DFT results

Hg2Zn3CdSe6 (P1) | r2SCAN | formation energy -0.62 eV/atom
HfTiS4 (P-3m1), +2.4% biaxial strain in the (0001) plane | r²SCAN+rVV10 | strain-induced change in total energy 12.42 meV per atom | mean in-plane stress σ∥ (positive = tensile) 3.966 GPa
AgCN (P6mm) | PET-OMAD-S+D3(BJ) (machine-learned potential) (remark: doubtful: it relaxed to a cell whose proportions differ from the given one's by over 8%; without LO-TO splitting) | highest phonon wavenumber at q = 0 (without LO–TO splitting) 2247 cm^-1 [experiment: AgCN (R3m): highest zone-centre phonon = 2164 cm⁻¹ (powder, infrared spectroscopy)]
Ti2Pt2GeSi (R3m) | PBEsol | K0 173 GPa
TiPd2 (I4/mmm), -3% uniaxial strain along [001], other dimensions held | PBEsol (remark: without LO-TO splitting) | highest phonon wavenumber at q = 0 (without LO–TO splitting) 231 cm^-1
KY2NbO6 (R3) | HSE06 | computed bandgap 5.28 eV
Ga4PAsSb2 (R3m) | PBEsol | Debye temperature derived from elastic moduli 296.7 K
SrGa2O4 (P21/m) | PBEsol | average Ga-site bond length (6 nearest neighbors) 2.009 Å
SnSiGe2 (Pmm2), at 3 GPa | HSEsol | computed smallest valence-to-conduction band gap at the same k-point 0.657 eV
2H-WS2, uniaxial strain ε = -1.5% along [1-100] | r²SCAN+rVV10 | computed bandgap 1.15 eV [experiment: unstrained WS2 (P63/mmc): band gap = 1.4 eV (bulk, indirect)]
β-Ta2N | LAK | formation energy -0.96 eV/atom [experiment: formation enthalpy = -270.7 kJ/mol (298.15 K, combustion bomb calorimetry)]
BaMg2PtSi (I4mm) | HSE06 | frequency of the lowest Γ-point optical mode (negative values denote imaginary frequencies) 83.66 cm^-1
InGa3P4 (Pm) | PBE0 | average volume per atom 21.6 Å3/atom
Ga2SiTe (I-42d) | r2SCAN (remark: doubtful) | static dielectric constant ε0 14.7
TaTiW (Imma), in the unit cell of ZrTiW | r2SCAN | mean NN distance 2.805 Å | average Ta-site bond length (16 nearest neighbors) 3.208 Å
Pb3MgSe2Te2 (R3m), +2% biaxial strain in the (10-10) plane | r2SCAN | frequency of the lowest Γ-point optical mode (negative values denote imaginary frequencies) 29.93 cm^-1